hexagonal AlGa2As3 [No. 186] | HSE06@PBE | calculated largest eigenvalue gap in the neighborhood of the Fermi level 1.511 eV | calculated ε(lowest unoccupied) − ε(highest occupied) 1.511 eV
orthorhombic SnTiZr2N4Cl4 [No. 42], Ta_Zr defect, sublattice concentration 1/6 | PBE | calculated largest eigenvalue gap in the neighborhood of the Fermi level 0.862 eV | calculated ε(lowest unoccupied) − ε(highest occupied) 0.000 eV
tetragonal Ag2KPS4 [No. 121], Mg_Ag defect, 12.5% Mg doping | LDA | calculated largest eigenvalue gap in the neighborhood of the Fermi level 1.280 eV | calculated ε(lowest unoccupied) − ε(highest occupied) 0.000 eV [experiment: undoped Ag2KPS4 (I-42m): band gap 2.92 eV (powder, optical absorption edge)]
rhombohedral LuRbSe2 [No. 166], neutral V_Lu defect, supercell of 28 atoms | PBE | calculated largest eigenvalue gap in the neighborhood of the Fermi level 2.185 eV | calculated ε(lowest unoccupied) − ε(highest occupied) 0.000 eV
monoclinic Zn2Na2O3 [No. 14], neutral V_O defect (6-fold site), supercell of 28 atoms | r2SCAN | calculated largest eigenvalue gap in the neighborhood of the Fermi level 2.066 eV | calculated ε(lowest unoccupied) − ε(highest occupied) 2.066 eV
rhombohedral Al2Ga2InAs5 [No. 160], Ge_As defect (next to 4 Al), sublattice concentration 1/20 | r2SCAN | calculated largest eigenvalue gap in the neighborhood of the Fermi level 0.900 eV | calculated ε(lowest unoccupied) − ε(highest occupied) 0.000 eV
orthorhombic CdMgSSe [No. 25], neutral Mg_Cd defect, supercell of 32 atoms | PBE+D3 | calculated largest eigenvalue gap in the neighborhood of the Fermi level 1.814 eV | calculated ε(lowest unoccupied) − ε(highest occupied) 1.814 eV
rhombohedral Al2InScO6 [No. 146] | SCAN | calculated largest eigenvalue gap in the neighborhood of the Fermi level 4.253 eV | calculated ε(lowest unoccupied) − ε(highest occupied) 4.253 eV